Calculated properties

In experiments on PbTiO3 (distorted CaTiO3 type, P4mm), the formation enthalpy is -286.5 kcal/mol, or -2.485 eV/atom (298 K). At the SevenNet-0 (machine-learned potential) level, cubic lead(II) titanate (No. 221) (started as Pm-3m) shows an E_form of -2.3 eV atom⁻¹.
According to GGA-PBEsol, W2TiGeSi5 (I4mm) has a volume per atom of 14 Å^3/atom.
According to PW91, NbRuB (No. 189) (+3% uniaxial strain along [11-20], other dimensions held) has a near-Fermi-level density of states (DOS, window half-width ≈ 0.2 eV) of 0.679 states/eV per atom.
When VO (Fm-3m) is measured, the volume is 8.74 Å³/atom (diffraction). According to LAK, VO (I4/mmm) has a volume per atom of 10 Å^3/atom.
At the r²SCAN level, SnSrTi2O6 (No. 225) (remark: doubtful) shows an electron band mass of 0.64 m₀.
At the PBE+U level, Au4MnWO6 (No. 2) shows a max. atomic spin moment ms of 3.160 Bohr magnetons.
In the lab, Al3Ni2 (P-3m1) shows a formation enthalpy of -67.5 kcal/mol (298 K). According to SevenNet-l3i5 (machine-learned potential), Al3Ni2 (No. 166) has an E_form of -0.2 eV atom⁻¹.
At the MACE-MPA-0+D3(BJ) (machine-learned potential) level, GaB5N4P2 (No. 38) (remark: doubtful: it relaxed to a cell whose proportions differ from the given one's by over 8%) shows a volume per atom of 12 Å^3/atom.
At the PBE+D3(BJ) level, HfTiCl8 (P2) shows a volume per atom of 26 Å^3/atom.
At the GGA-PBEsol level, In3Ga2AlP6 (No. 156) shows an E_form of -0.3 eV atom⁻¹.
According to MACE-MPA-0 (machine-learned potential), NiAg (No. 194) has a compression modulus of 119 GPa.
According to MACE-MPA-0 (machine-learned potential), Rb4FeSbCl12 (No. 123) (-3% biaxial strain in the (001) plane, other dimensions held) has a strain energy of 4.440 meV atom⁻¹ and a direction-averaged in-plane stress σip (positive for tension) of -0.722 GPa.
At the rev-vdW-DF2 level, Sn4ZnS5 (No. 139) (at 4.5 GPa) shows a computed band gap of 0.0 eV.
According to PBE+U, LiBiVO4 (Imma) has a lattice constant a of 6.141 Å, a b lattice parameter of 7.075 Å and a unit-cell parameter c of 9.099 Å.
At the vdW-DF level, LiMgH2 (No. 123) shows an E_form of -0.1 eV atom⁻¹.
At the GGA-PBE level, PbCdTe2 (No. 156) shows an electron band mass of 0.33 m₀.